{"compound": "AgFe2GaTe4", "space_group": "I-42m", "method": "HSE06", "calculated largest gap near E_F [eV]": 2.065, "calculated energy gap between occupied and unoccupied states [eV]": 2.065, "maximum atom-resolved spin moment [Bohr magnetons]": 3.595}
{"compound": "RbCrCl3 (110)", "space_group": "C2/c", "system": "12.0 Å thick film", "method": "PBEsol", "remark": "not the ground state", "ionization energy [eV]": 3.43}
{"compound": "BaLaNiBiO6", "space_group": "Cm", "system": "neutral barium-site vacancy (VBa), supercell of 40 atoms", "method": "optB88-vdW", "calculated energy gap between occupied and unoccupied states [eV]": 0.000}
{"compound": "Y3Cu4Si2 (001)", "space_group": "C2/m", "system": "15.3 Å thick film", "method": "HSE06", "remark": "doubtful: the cells may differ in a second way, such as a distortion that only some of them made, so their differences needn't come from the stated change", "electronic density of states near the Fermi level (within about 0.2 eV) [states/eV per atom]": 0.367}
{"compound": "gamma-GaSe", "space_group": "R3m", "method": "r2SCAN-L", "calculated largest gap near E_F [eV]": 1.291, "calculated energy gap between occupied and unoccupied states [eV]": 1.291, "observed": "band gap = 2.0 eV"}
{"compound": "WO3 (tungsten trioxide)", "space_group": "Cc", "method": "N12", "remark": "doubtful", "ΔE_f [eV per atom]": -2.11, "observed": "WO3 (P21/c): formation enthalpy = -200.84 kcal/mol (298 K)"}
{"compound": "Mo2CoNi", "space_group": "I4/mmm", "system": "neutral nickel-site vacancy (VNi), 32-atom supercell, elemental reference states", "method": "r2SCAN+rVV10", "remark": "doubtful: it includes the strain energy of another functional's geometry", "ΔE_f [eV]": 2.44}
{"compound": "Mg3Y2Cu", "space_group": "R-3m", "system": "substitutional scandium on the yttrium site (ScY), 1 of 8 replaced", "method": "r2SCAN+SOC", "energy of substitution [eV]": 0.26}
{"compound": "CsKCd2P2 (11-20)", "space_group": "P-3m1", "system": "6.6 Å thick film", "method": "LDA", "E_vac − E_CBM [eV]": 3.38}
{"compound": "CoNi3", "space_group": "R-3m", "method": "MACE-MPA-0 (machine-learned potential)", "remark": "without LO-TO splitting", "maximum zone-center phonon frequency (no LO-TO splitting) [cm^-1]": 272}
{"compound": "TaNiAl2 (110)", "space_group": "P4/mmm", "system": "4.0 Å thick film", "method": "r2SCAN", "⟨d_NN⟩ [Å]": 2.502, "height difference between the highest and lowest nuclei in the film [Å]": 2.057, "shortest interatomic distance d_min [Å]": 2.436}
{"compound": "Ta5W", "space_group": "P4/mmm", "system": "(110) surface, 4.6 Å film", "method": "HSE06", "calculated E_gap [eV]": 0.00}